Pb6S2Se3Te [Cm] was studied in HISS (remark: doubtful), where its hole mass (harmonic mean over directions) equals 0.139 m_e.

A sheet of MoSSe [Pmma] (2 layers) was studied in HSE06+D3, where its theoretical band gap equals 1.8 eV. As measured, MoSSe (P3m1) has a band gap of 1.96 eV (film, 1 layer, 13 K, scanning tunnelling spectroscopy).

Within r2SCAN, the (11-20) surface of ZrNiAuAl intermetallic [P-3m1] (10.6 Å film) is found to have a density of states within about 0.2 eV of the Fermi level of 0.574 states/eV per atom.

The (110) surface of indium germanide In2Ge [Fm-3m] (7.2 Å film) was studied in WC (remark: doubtful), where its density of states within about 0.2 eV of the Fermi level equals 0.510 states/eV per atom.

Ni substituting for Au in AcAuAsH [P3m1] (1 in 8) was studied in r2SCAN, where its lattice constant a equals 4.452 Å, its lattice constant c equals 4.571 Å, its mean distance from the doped site to its nearest neighbour equals 1.620 Å and its change in volume per atom equals -2.686 %.

Within HSE06, Ba3O2P2Se6 [P-3m1] is found to have a volume of 28 Å³ per atom.

The (100) surface of sodium magnesium aluminum sulfide NaMg2AlS4 [I-42m] (12.0 Å film) was studied in BLYP, where its electron affinity equals 3.6 eV.

La-site Ba (BaLa) in C2LaNaO6 [Pmc21] (1 in 4) was studied in r2SCAN+rVV10, where its net spin moment of the cell equals 1 μB and its largest spin moment on one atom equals 0.110 μB.

The (100) surface of TiRuAgAl [I-4m2] (7.5 Å film) was studied in HSEsol, where its work function equals 4.2 eV.

Within HSE06, the (001) surface of CuPtSb [Cmce] (6.4 Å film) is found to have a theoretical band gap of 0.0 eV.

The (110) surface of CrIr2Zn [P4/mmm] (5.8 Å film) was studied in r2SCAN, where its density of states within about 0.2 eV of the Fermi level equals 0.891 states/eV per atom, its spin polarisation near the Fermi level equals 53.67 % and its largest spin moment on one atom equals 2.828 μB.

Within PBEsol, the (110) surface of Ta5Fe intermetallic [P4/mmm] (6.7 Å film) is found to have a surface energy of 2.8 J/m².

CsK3Te2Cl8I4 [P-4m2] was studied in HSE06, where its onset of strong absorption (10 per μm) equals 2.764 eV, its reflectance at 589 nm equals 16.65 %, its refractive index at 589 nm equals 2.379, its extinction coefficient at 589 nm equals 0.000, its refractive index at 193 nm equals 1.705 and its extinction coefficient at 193 nm equals 1.025.

Within HSE06, AgGaSn2 intermetallic [P4/mmm] is found to have a bulk modulus of 58 GPa.

Substitutional Mg (MgSi) (site 3 of 3) in open-framework elemental silicon (Si24) [Cmcm] (1 in 60) was studied in r2SCAN, where its lattice constant a equals 3.799 Å, its lattice constant b equals 10.76 Å, its lattice constant c equals 12.86 Å, its mean distance from the doped site to its 4 nearest neighbours equals 2.536 Å and its change in volume per atom equals 0.973 %.

The (0001) surface of Fe6ZrGe4 [R-3m] (6.6 Å film) was studied in r2SCAN+rVV10 (remark: not the ground state), where its surface energy equals 1.8 J/m².

A neutral Cd vacancy (site 3 of 7) in Cd7HgS4Se4 [P1] (32-atom cell, from the pure elements) was studied in r2SCAN, where its formation energy equals 4.1 eV.

Within HSE06, Hf2Zn3In [Fmmm] is found to have a density of states within about 0.4 eV of the Fermi level of 0.367 states/eV per atom.

Within PBEsol, a neutral Te vacancy (site 3 of 3) in HgZnSTe [P3m1] (36-atom cell, from the pure elements) (remark: doubtful) is found to have a formation energy of 0.7 eV.

The (001) surface of Zr2RhAu6 intermetallic [C2/m] (12.5 Å film) was studied in r2SCAN, where its mean distance to the nearest neighbour equals 2.798 Å, its distance between the film's outermost nuclei equals 10.79 Å and its shortest distance between two atoms equals 2.641 Å.

Within PBEsol+DMFT, Ir-site Ag (AgIr) (site 2 of 3) in Ir5Rh4Co intermetallic [P4/mmm] (20% Ag) is found to have a largest lasting moment of a d shell in the paramagnet of 0.930 μB and a largest instantaneous moment of a d shell of 1.711 μB.

Within HSE06, the (10-10) surface of Zr3IrGa5 intermetallic [P-62m] (17.2 Å film) is found to have a theoretical band gap of 0.0 eV.

Within v2-sregTM, a slab model of the (100) surface of Hf2In5 intermetallic (about 10 Å thick, with Tl for the outermost In) is found to have a density of states within about 0.2 eV of the Fermi level of 0.728 states/eV per atom.

Within mBEEF, Te-site As (AsTe) (site 1 of 7) in mercury zinc telluride HgZn6Te7 [P1] (1 in 14) (remark: doubtful: it includes the strain energy of another functional's geometry) is found to have a substitution energy of 1.1 eV.